crystal  space group  case  experiment  method  remark  result
Ba2SrZr3O9  P4mm  lattice parameters set to Ba2SrTi3O9 values  -  vdW-DF-cx  -  electron effective mass 0.54 m_0
CaHCl  P6_3/mmc  -  CaHCl (P4/nmm): formation enthalpy -504.2 kJ/mol (at 298 K)  WC  -  E_f -1.66 eV/atom
YSc2InN4  I-4m2  +1.2% biaxial strain in the (110) plane  -  GGA-PBE  -  out-of-plane strain normal to (110) -0.624 %
InGe  P6_3/mmc  -  -  rev-vdW-DF2  -  DOS near EF (about ±0.2 eV) 0.472 states/eV per atom
RbFeO2  Pna21  -  RbFeO2 (Pbca): volume 16.86 Å³/atom (298 K, diffraction)  PBE+U  -  cell volume per atom 18.1 Å3/atom
Mg2SiO4  P-3m1  -  Mg2SiO4 (forsterite, Pnma): band gap 8.8 eV  GGA-PBEsol  -  calculated direct band gap 4.679 eV
WC-type NbN  -  under 2.5 GPa pressure  -  GGA-PBE  -  min. optical phonon freq. at Γ (imag. as negative) 512.3 1/cm
Li2NbOsO6  R3  ε_biax = -2.4% in the (0001) plane  -  DFT-LDA  -  out-of-plane strain normal to (0001) 2.045 %
YScInN3  I4mm  -  -  DFT-LDA  -  hole effective mass (harmonic mean over directions) 0.379 m_0
Ce2ZrO6  P-3m1  ε_biax = +1.6% in the (0001) plane  -  GGA-PBE  -  min. optical phonon freq. at Γ (imag. as negative) -50.27 1/cm; average electronic part of the relative permittivity 7.409; direction-averaged n(0) 2.722
WRe  Cmmm  ε_biax = +2% in the (100) plane  -  GGA-PBE  doubtful: differences from other cells or methods may come from unequal k-meshes, smearings or other settings; without LO-TO splitting  maximum zone-center phonon frequency (no LO-TO splitting) 189 1/cm
CaMgOS  Cm  -  -  r²SCAN  doubtful: it includes the strain energy of another functional's geometry  E_f -2.40 eV/atom
Li2AgF3  P-3m1  -  -  GGA-PBE  -  calculated bandgap 2.05 eV
In2AlNAs2  I-4m2  -  -  PET-MAD-S 1.6 (machine-learned potential)  -  cell volume per atom 21.8 Å3/atom
Ag3In3Bi2  Pm  ε_biax = +1% in the (001) plane  -  r²SCAN  -  d_max from Ag to its first coordination shell 3.408 Å; out-of-plane strain normal to (001) -1.573 %
BaCaMg4P4  P2/m  ε_biax = +3% in the (100) plane  -  MACE-MPA-0 (machine-learned potential)  -  E_strain 15.65 meV per atom; avg. in-plane stress (+ = tension) 3.398 GPa
ReFeCoNi  Pmmm  -  -  GGA-PBE  not the ground state  magnetization M 0.28 μ_B/atom
CrFeNi2P2  P-62m  -  -  PET-OMat-S (machine-learned potential)  -  G_VRH 76.05 GPa; VRH Young's modulus 199.8 GPa; C11 273.3 GPa; C12 110.2 GPa; C13 150.1 GPa; C33 240.8 GPa
Pt2Si3  P6_3/mmc  [1-100] axis strained by +2%, remaining dimensions unchanged  -  PET-OMat-S (machine-learned potential)  -  E_strain 4.126 meV per atom; axial stress under uniaxial loading (tensile positive) 3.938 GPa
Ni5Zn4Si  P4/mmm  -  -  GGA-PBE  -  cell volume per atom 12.0 Å3/atom
Na6AsPSe8  P-4  ε_biax = +0.75% in the (001) plane  -  GGA-PBEsol  -  E_strain 0.217 meV per atom; avg. in-plane stress (+ = tension) 0.303 GPa
FeGa2Te4  P-42m  at 3 GPa  -  GGA-PBE  doubtful  DOS near EF (about ±0.4 eV) 0.371 states/eV per atom
CoPt3GeSi3  Pm  -  -  GGA-PBEsol  -  lattice constant a 5.403 Å; cell parameter along the b axis 3.547 Å; lattice constant c 5.976 Å; density ρ 11.61 g cm⁻³; average distance from each atom to its closest neighbor 2.362 Å; lattice angle β of the conventional cell 90.09 °
PdAu  R-3m  ε_biax = +1.5% in the (10-10) plane  -  r²SCAN  -  DOS near EF (about ±0.2 eV) 0.570 states/eV per atom; ⟨vF⟩ 5.606 10⁵ m/s